Nb2AuC (space group R3m)
functional: HSE
remark: without LO-TO splitting
ω_max(Γ): 672 cm-1

Al5N2As3 (space group R3m), on the lattice of Ga5N2As3
functional: r²SCAN
remark: without LO-TO splitting
ω_max(Γ): 683 cm-1

ZnSe (space group R3m)
functional: r²SCAN
remark: without LO-TO splitting
ω_max(Γ): 228 cm-1
observed: ZnSe (zincblende, F-43m): highest zone-centre phonon 207 cm⁻¹ (Raman scattering)

ReRh2 (space group Cmcm), at 2.5 GPa
functional: r²SCAN
remark: without LO-TO splitting
ω_max(Γ): 263 cm-1

BaMg2Zn (space group R3m)
functional: MACE-MPA-0 (machine-learned potential)
remark: without LO-TO splitting
ω_max(Γ): 234 cm-1

MgCuAl4 (space group C2/m)
functional: GGA-PBEsol
remark: without LO-TO splitting
ω_max(Γ): 345 cm-1

Dy4Ni4BiSb3 (space group P-43m)
functional: PET-OMat-S (machine-learned potential)
remark: without LO-TO splitting
ω_max(Γ): 178 cm-1

K2CdO2 (space group I4/mmm)
functional: PET-OMat-S (machine-learned potential)
remark: without LO-TO splitting
ω_max(Γ): 603 cm-1